Simulation summary

compound & symmetry & case & theory & atomic volume [Å³/atom] & experiment \\
\hline
thortveitite-type indium pyrosilicate & - & - & PBE+D3 & 12.3 & volume 11.89 Å³/atom (300 K, diffraction) \\
Co2HfSi2 & I4/mmm & - & DFT-PBE & 13.4 & - \\
In2Ga6Se5S3 & P3m1 & at 1 GPa & PET-OMat-S+D3(BJ) (machine-learned potential) & 23.8 & - \\
CGePb$_6$ & Cm, No. 8 & - & PET-OMat-S (machine-learned potential) & 30.8 & - \\